Compound	Space group	System	Theory	Remark	Result	measured
ZrSeS	P3m1	geometry from r2SCAN plus rVV10 nonlocal correlation	HISS	-	theoretical minimum direct band gap 2.48 eV	-
NaCl-type LiI	-	-	MS2	-	elastic constant C33 37.8 GPa; elastic constant C44 16.9 GPa; elastic constant C66 16.9 GPa	C44 13.5 GPa (single crystal, 298 K)
Sr2ZnSn2OS6	P-421m	-	r²SCAN+rVV10	-	E_f -1.43 eV per atom	-
minium (Pb3O4)	-	-	BLYP	-	cell volume per atom 21.0 Å^3/atom	volume 18.20 Å³/atom (293 K, diffraction)
ε-CoSi	-	-	DFT (PBE)	-	cell parameter a 4.431 angstrom	a = 4.443 Å (FeSi type (B20))
perovskite KNiF3	Pm-3m	-	PBE+D3	-	cell parameter a 4.029 angstrom	a = 4.018 Å (cubic perovskite)
pyrite-type SiP2	-	-	optB88-vdW	-	E_f -0.11 eV per atom	-
La2Hf2O7 pyrochlore	-	-	BLYP	-	cell parameter a 10.942 angstrom	a = 10.753 Å (pyrochlore, powder, calcined at 1200 °C, synchrotron XRD)
cubic Y2O3	-	r2SCAN-optimized structure	G₀W₀@r²SCAN	-	theoretical minimum direct band gap 6.23 eV	band gap 5.6 eV (approximate)
1T-TiS2	P-3m1	-	r²SCAN+rVV10	-	cell volume per atom 19.3 Å^3/atom	volume 19.14 Å³/atom (diffraction)
indium telluride InTe	Fm-3m	-	r²SCAN+D4	-	TO(Γ) frequency 86.1 1/cm	-
B2 CoAl	Pm-3m	-	DFT (PBE)	-	net spin moment 0.00 μB/atom	-
LaPO4	P21/c	-	DFT (PBE)	-	elastic constant C33 146 GPa; elastic constant C44 42.3 GPa; elastic constant C66 43.1 GPa	-
D022 VNi3	-	-	PET-OMATPES (a learned potential that was trained on r²SCAN), at its own relaxed structure and not DFT's	-	E_f -0.22 eV per atom	-
NaCl-type TbN	-	-	optB88-vdW	-	E_f -1.91 eV per atom	formation enthalpy -350 kJ/mol (powder, 298 K, oxide melt solution calorimetry)
Y3Sc2Al3O12 garnet	-	-	PBE0	-	cell parameter a 12.320 angstrom	a = 12.271 Å (diffraction)
intermetallic LaCu2	P6/mmm	-	PBE0	-	cell volume per atom 21.2 Å^3/atom	volume 20.81 Å³/atom (diffraction)
B6P	R-3m	on the r2SCAN structure	G₀W₀@HSE06	-	theoretical minimum direct band gap 3.84 eV	-
Cr2GaC	P63/mmc	-	DFT (PBEsol)	-	elastic constant C33 362 GPa; elastic constant C44 144 GPa; elastic constant C66 131 GPa	-
B33 ZrNi	Cmcm	-	RPBE	-	longitudinal sound velocity 4.95 km s⁻¹; transverse sound velocity vt 2.21 km s⁻¹; Debye temperature θD 282 K	Debye temperature 270 K (CrB type)
calcite-type MnCO3	-	-	r2SCAN meta-GGA	in its own antiferromagnetic order	net spin moment 0.00 μB/atom	-
In4(P2S6)3	P21/c	geometry from r2SCAN plus rVV10 nonlocal correlation	HSE06 with spin-orbit coupling	-	theoretical minimum direct band gap 2.62 eV	-
alpha-InCl	P213	-	DFT (PBE)	-	theoretical minimum direct band gap 2.27 eV	-
B2 LuPd	-	-	revPBE	-	E_f -0.90 eV per atom	-
HfAu	P4/nmm	-	AM05	-	cell volume per atom 18.7 Å^3/atom	-
rubidium antimonide RbSb	P212121	-	RPBE	-	theoretical minimum direct band gap 0.58 eV	band gap 0.88 eV
barium ytterbium copper oxide BaYb2CuO5	Pnma	-	HSEsol	-	theoretical bandgap 3.00 eV	-
calcium vanadium oxide CaV2O6	C2/m	-	rev-vdW-DF2	-	cell volume per atom 14.0 Å^3/atom	-
orthorhombic GdFeO3	-	-	BEEF-vdW	-	incompressibility 156 GPa	bulk modulus 182.9 GPa (orthorhombic perovskite, single crystal, high-pressure single-crystal X-ray diffraction)
K2Mg(CO3)2	R-3m	-	B3LYP	-	E_f -2.04 eV per atom	-
barium manganese oxide BaMnO3	P63mc	-	RPBE	-	static k value 29.3	-
chalcopyrite AgAlSe2	-	r2SCAN-optimized structure	DD-RSH-CAM with spin-orbit coupling	-	theoretical minimum direct band gap 2.85 eV	band gap 2.55 eV